Computed values

tetragonal GdMnSi (P4/nmm)
functional: BEEF-vdW
magnetization M: 3.10 μB per atom
observed: saturation moment per atom = 1.667 μB (magnetisation)

monoclinic FeSbSe(010) slab (P21/c), t_film = 12.1 Å
functional: r2SCAN+rVV10
surface energy per unit area: 1.24 J m-2

cubic Zr6PdIn (Pm-3)
functional: r2SCAN-L
density of states N(E) averaged over approximately E_F ± 0.4 eV: 1.081 states/eV per atom

orthorhombic Ta5Ti3C8 (C222), Nb substituting for Ti (Nb_Ti) (site 2 of 2), site fraction 1/6
functional: DFT (PBEsol)
density of states N(E) averaged over approximately E_F ± 0.4 eV: 0.305 states/eV per atom

Ba2IrCu (R3m), Au substituting for Cu, 1 in 7
functional: SevenNet-l3i5 (machine-learned potential)
energy of substitution: -0.56 eV

PtGaS (P21)
functional: HISS
calculated VBM–CBM gap: 0.81 eV

tetragonal SrMnRhGe2 (I-4m2)
functional: hybrid DFT (HSE06)
density of states N(E) averaged over approximately E_F ± 0.2 eV: 0.377 states/eV per atom
degree of spin polarisation around E_F: 26.72 %
highest spin magnetic moment among all atomic sites: 3.859 Bohr magnetons

rhombohedral BaCu4As2 (R-3m), neutral Ba vacancy (V_Ba), 28-atom supercell, referenced to the pure elements
functional: DFT (r2SCAN)
remark: doubtful: it includes the strain energy of another functional's geometry
E_form: 2.61 eV

W2Pt3Pd (Pmm2), (110) surface, 9.0 Å film
functional: DFT (r2SCAN)
density of states N(E) averaged over approximately E_F ± 0.2 eV: 0.524 states/eV per atom

Cr3Si-type Nb3Pt
functional: PET-OMAD-S (machine-learned potential)
mean atomic volume: 16.9 Å^3/atom
observed: volume = 17.13 Å³/atom (diffraction)

orthorhombic TiNbW4N6 (Pmm2)
functional: r2SCAN+SOC
density of states N(E) averaged over approximately E_F ± 0.4 eV: 0.391 states/eV per atom

monoclinic Ru3CuAl6 (C2), Fe substituting for Cu (Fe_Cu), site fraction 1/4
functional: rev-vdW-DF2
density of states N(E) averaged over approximately E_F ± 0.4 eV: 0.341 states/eV per atom

tetragonal RhPd12Ag3 (P4/mmm)
functional: TASK
remark: doubtful: the run may have ended in a false, metastable or unconverged electronic or spin state
density of states N(E) averaged over approximately E_F ± 0.4 eV: 1.180 states/eV per atom
degree of spin polarisation around E_F: -1.06 %
highest spin magnetic moment among all atomic sites: 0.041 Bohr magnetons

RuPt2Au (R-3m), (11-20) surface, 4.1 Å film
functional: DFT (PBEsol)
surface energy per unit area: 2.24 J m-2

TaMn2S6, Se substituting for S (Se_S) (next to 2 Mn and 1 Ta) in a sheet, site fraction 1/18
functional: DFT (r2SCAN)
remark: doubtful: the result may have an error that comes from the set-up or the analysis
work function φ: 5.37 eV

monoclinic SrIrCuO5 (C2/c)
functional: DFT (LDA)
density of states N(E) averaged over approximately E_F ± 0.4 eV: 0.726 states/eV per atom
highest spin magnetic moment among all atomic sites: 0.001 Bohr magnetons

hexagonal Pt2AuCu(11-20) slab (P63/mmc), t_film = 6.9 Å
functional: DFT (r2SCAN)
surface energy per unit area: 1.75 J m-2

orthorhombic Pd3Au3Cu2(100) slab (Immm), t_film = 7.8 Å
functional: hybrid DFT (HSE06)
calculated VBM–CBM gap: 0.00 eV

trigonal La3Bi2Te (P-3m1), neutral Te self-interstitial (Te_i), 24-atom supercell, referenced to the pure elements
functional: DFT (PBEsol)
E_form: 1.73 eV

RbVCl6 (C2/m)
functional: TM
remark: doubtful: it includes the strain energy of another functional's geometry
E_f: -1.36 eV atom⁻¹

beta-YF3-type ytterbium(III) fluoride
functional: SCAN+rVV10
mean atomic volume: 11.0 Å^3/atom
observed: volume = 11.68 Å³/atom (diffraction)

orthorhombic ordered Mo0.75W0.25Au2 (Imm2)
functional: DFT (r2SCAN)
E_f: 0.33 eV atom⁻¹

Hf2FeCo3Ni3 (P1)
functional: MACE-MPA-0 (machine-learned potential)
Hill-averaged shear modulus G_H: 66.53 GPa
isotropic Young's modulus in the Voigt–Reuss–Hill (VRH) scheme: 177.0 GPa
ω_max(Γ) of the simulation cell: 320.9 cm-1
E_mix (ref. Hf2FeCo6 and Hf2FeNi6, both C2/m): 17.49 meV/atom
Poisson's ratio (Voigt–Reuss–Hill average): 0.331
longitudinal wave velocity of the polycrystalline aggregate: 4.927 km s⁻¹

IrNiGe2 (Pmc21), neutral Ge vacancy (next to 2 Ge, 2 Ir and 4 Ni), 32-atom cell, from the pure elements
functional: rev-vdW-DF2
remark: doubtful: it includes the strain energy of another functional's geometry
E_form: 2.64 eV

tetragonal B2CS(110) slab (I-42d), t_film = 8.8 Å
functional: hybrid DFT (HSE06)
surface energy per unit area: 1.76 J m-2

monoclinic Sc6ZnSe5 (C2/m), neutral Sc vacancy (V_Sc) (site 2 of 2), 36-atom supercell, referenced to the pure elements
functional: DFT (PBEsol)
E_form: 1.75 eV

triclinic PtSi3As2 (P1), Au substituting for Pt (Au_Pt) (site 2 of 2), site fraction 1/6
functional: r2SCAN+SOC
remark: doubtful: it includes the strain energy of another functional's geometry
energy of substitution: 2.24 eV

rhombohedral Ba2LaTaO6 (R-3), Sr substituting for La (Sr_La), site fraction 1/4
functional: hybrid DFT (HSE06)
calculated maximum gap around the Fermi energy: 4.939 eV
calculated energy gap between occupied and unoccupied states: 0.000 eV
net spin magnetization integrated over the cell: 1 Bohr magnetons
highest spin magnetic moment among all atomic sites: 0.081 Bohr magnetons

orthorhombic AuCu2Zn(110) slab (Pmm2), t_film = 4.3 Å
functional: DFT (PBEsol)
calculated VBM–CBM gap: 0.00 eV

monoclinic strontium yttrium tantalate(010) slab (P21/c), t_film = 5.9 Å
functional: DFT (PBEsol)
E_vac − E_CBM: 1.82 eV

L12 VPd3, Co substituting for Pd (Co_Pd), site fraction 1/24
functional: SevenNet-0 (machine-learned potential)
energy of substitution: 0.39 eV

NiAuSnSb (P3m1)
functional: OFR2
density of states N(E) averaged over approximately E_F ± 0.2 eV: 0.439 states/eV per atom
mean Fermi speed: 7.013 10⁵ m/s